According to DFT (PBEsol), C4HfNbSi2 [P3m1] (-1.5% isotropic strain within the (0001) plane) (remark: without LO-TO splitting) has a top zone-centre optical mode of 812 1/cm.
According to evGW0@PBEsol, delafossite CuGaO2 [R-3m] has a computed band-gap energy of 2.36 eV. As measured, it has a band gap of 2.55 eV (powder, optical absorption).
According to DFT (r2SCAN), GaRb2Se6Tl [Cm] (remark: without LO-TO splitting) has a top zone-centre optical mode of 174 1/cm.
At the DFT (r2SCAN) level, AuPd3 [I4/mmm] shows an E − E(Pm-3m) of 2.57 meV atom⁻¹.
According to PBEsol+DMFT, PdS2Cl2 [C2/m] has a max. long-lived d moment (PM state) of 0.024 μ_B, a max. instantaneous d moment of 0.969 μ_B and a quasiparticle mass enhancement factor m*/m_b of 1.027.
At the hybrid DFT (HSE06) level, MoNb4Ta2W5 [Cm] shows an atomic volume of 16.6 Å³ per atom.
According to LDA (VWN), BaCuGaSi2 [I-4m2] has a computed band-gap energy of 0.00 eV.
At the hybrid DFT (HSE06) level, ZrPt7 [Fm-3m] shows a computed band-gap energy of 0.00 eV.
At the hybrid DFT (HSE06) level, AgIrRu2 [Pmmm] (remark: doubtful: it includes the strain energy of another functional's geometry) shows an E_f of 0.46 eV/atom.
At the DFT (PBEsol) level, AsC2Lu4Sn [P-6m2] shows an atomic volume of 19.0 Å³ per atom.
According to DFT (PBEsol), Ir2Mn [Cmmm] (uniaxial strain ε = +3.6% along [010]) (remark: doubtful: two programs disagree under PBEsol) has an E_strained − E_unstrained of 13.93 meV atom⁻¹ and a uniaxial stress (+ tensile, − compressive) of 10.38 GPa.
According to DFT-LDA, AlHfNi6 [P4/mmm] has an atomic volume of 11.3 Å³ per atom.
According to DFT (PBEsol), Ga5HfSc2 [I4mm] has a bulk resistivity at room temperature of 44.1 μΩ cm.
At the SevenNet-0 (machine-learned potential) level, P4Ru [C222_1] shows a softest optical mode frequency at q = 0 (negative if unstable) of 85.51 1/cm.
At the DFT (PBEsol) level, CrFeV4 [P4/mmm] shows an atomic volume of 12.0 Å³ per atom.
According to DFT (r2SCAN), Ag2BaSe4Si [I-42m] has a length of lattice vector a of 7.095 Å, a c-axis lattice parameter of 8.358 Å, a ρ of 5.503 g/cm^3 and an average nearest-neighbour interatomic distance of 2.524 Å. As measured, Ag2BaSe4Si (I-42m) has a = 7.066, c = 8.233 Å (tetragonal) and a density of 5.631 g/cm³ (tetragonal, calculated from X-ray cell).
According to DFT (r2SCAN), Ba2CaSnTe4 [P2/m] (remark: doubtful) has a direction-averaged hole mass m_h (harmonic mean) of 0.636 m_e.
At the DFT (PBEsol) level, ordered ZnSe0.125Te0.875 [P3m1] shows an atomic volume of 27.2 Å³ per atom.
At the vdW-DF-cx level, AlBr6Cs2Na [Fm-3m] shows a computed band-gap energy of 2.66 eV.
According to OFR2, As2In6N3P [P31m] (external pressure of 6 GPa) has a near-Fermi-level density of states (DOS, window half-width ≈ 0.4 eV) of 0.137 states/eV per atom.
According to MS2, LiMgNaSe2 [I-4m2] (remark: doubtful: it includes the strain energy of another functional's geometry) has an E_f of -1.21 eV/atom.
According to DFT (PBEsol), Nb3W2 [R-3m] has a K_0 of 233 GPa.
At the HSE03 level, CuPd2Zn [Fm-3m] (+1.6% isotropic strain within the (110) plane) shows a computed band-gap energy of 0.00 eV.
At the DFT (r2SCAN) level, CsRbLi4AsP [Pmm2] shows a Γ-point frequency of the computational cell's topmost phonon branch of 461.1 1/cm and a formation energy referenced to the Pmm2 phases of CsRbLi4As2 and CsRbLi4P2 of 2.072 meV atom⁻¹.